Simulation summary

Q: What does DFT (r2SCAN) give for langasite-type La₃Ga₅SnO₁₄?
A: The volume is 13.3 Å³/atom.
In the lab, it shows a volume of 13.19 Å³/atom (diffraction).

Q: What does DFT (r2SCAN) give for Fe2P-type Mn₂P?
A: The volume is 12.4 Å³/atom.
Measurements on Mn2P (P-62m) find a volume of 12.26 Å³/atom (diffraction).

Q: What does DFT (r2SCAN) give for Sr₃(BO₃)P (P6₃/mmc, No. 194)?
A: The volume is 19.1 Å³/atom.
As measured, it has a volume of 19.02 Å³/atom (diffraction).

Task: estimate the r²SCAN+rVV10 result for Hf₂AlN MAX phase.
Answer: volume 15.5 Å³/atom

Task: estimate the DFT (r2SCAN) result for LiYMgWO₆ (P2₁, No. 4).
Answer: volume 11.2 Å³/atom

Q: What does DFT (r2SCAN) give for intermetallic Na₂Sr₂Ag₁₅ (R3̄m, No. 166)?
A: The volume is 20.5 Å³/atom.

Q: What does DFT (r2SCAN) give for magnesium uranium nitride (Mg₃UN₄) (I4/mmm, No. 139)?
A: The volume is 11.4 Å³/atom.

Task: estimate the DFT (r2SCAN) result for intermetallic RuIr₂ (Immm, No. 71).
Answer: volume 14.0 Å³/atom

Task: estimate the DFT (r2SCAN) result for magnesium zirconium oxide (MgZrO₃) (R3̄, No. 148).
Answer: volume 11.6 Å³/atom

Q: What does r²SCAN+rVV10 give for Ce3Th4O14 (C2/m)?
A: The volume is 14.0 Å³/atom.

Q: What does DFT (r2SCAN) give for intermetallic Pt₇Cu₅ (Pmm2, No. 25)?
A: The volume is 13.8 Å³/atom.

Task: estimate the DFT (r2SCAN) result for intermetallic Y₂Pd₂Al (C2/c, No. 15).
Answer: volume 20.9 Å³/atom

Q: What does r²SCAN+rVV10 give for magnesium zinc sulfide (MgZn₂S₃) (Imm2, No. 44)?
A: The volume is 20.4 Å³/atom.

Q: What does DFT (r2SCAN) give for molybdenum copper silicide (MoCu₄Si₃) (P4/mmm, No. 123)?
A: The volume is 13.2 Å³/atom.

Task: estimate the DFT (r2SCAN) result for calcium rhodium carbide (Ca₃RhC₄) (Immm, No. 71).
Answer: volume 14.5 Å³/atom

Task: estimate the r²SCAN+rVV10 result for tantalum niobium carbide (TaNb₄C₄) (I4/m, No. 87).
Answer: volume 12.2 Å³/atom

Q: What does r²SCAN+U give for CrTiO3(OH) (Pmc21)?
A: The volume is 9.7 Å³/atom.

Task: estimate the r²SCAN+rVV10 result for YSc2Te (Cmcm).
Answer: volume 25.4 Å³/atom

Task: estimate the r²SCAN+rVV10 result for Sc₄Sb₃Se (Cmmm, No. 65).
Answer: volume 23.9 Å³/atom

Q: What does DFT (r2SCAN) give for barium calcium oxide (BaCa₂O₃) (P3̄m1, No. 164)?
A: The volume is 16.1 Å³/atom.

Task: estimate the DFT (r2SCAN) result for lead indium oxide (PbIn₂O₅) (Cmcm, No. 63).
Answer: volume 15.0 Å³/atom

Task: estimate the DFT (r2SCAN) result for Ca₂InSbO₆ (P2₁/c, No. 14).
Answer: volume 12.5 Å³/atom

Task: estimate the DFT (r2SCAN) result for magnesium manganese telluride (Mg₃MnTe₄) (P4̄3m, No. 215).
Answer: volume 33.3 Å³/atom

Task: estimate the DFT (r2SCAN) result for titanium gallium nitride (Ti₄GaN₂) (P6₃/mmc, No. 194).
Answer: volume 12.7 Å³/atom

Task: estimate the hybrid DFT (HSE06) result for ordered HgTe₀.₇₅S₀.₂₅ (P4̄3m, No. 215).
Answer: volume 32.9 Å³/atom

Q: What does r²SCAN+rVV10 give for BaSn2Bi (Cm)?
A: The volume is 32.4 Å³/atom.

Task: estimate the DFT (r2SCAN) result for intermetallic ScPdIn (P6̄2m, No. 189).
Answer: volume 19.4 Å³/atom

Task: estimate the DFT (r2SCAN) result for LaPtAg (Cmcm).
Answer: volume 23.4 Å³/atom

Task: estimate the DFT (r2SCAN) result for Ag₂MgGeO₄ (I4̄, No. 82).
Answer: volume 13.7 Å³/atom

Task: estimate the DFT (r2SCAN) result for iron carbide (Fe₂₃C₆) (Fm3̄m, No. 225).
Answer: volume 10.0 Å³/atom

Q: What does r²SCAN+U give for strontium molybdenum oxide (Sr₂Mo₃O₈) (P6₃mc, No. 186)?
A: The volume is 13.5 Å³/atom.

Task: estimate the DFT (r2SCAN) result for intermetallic Co₇Ni₆ (R3̄m, No. 166).
Answer: volume 11.1 Å³/atom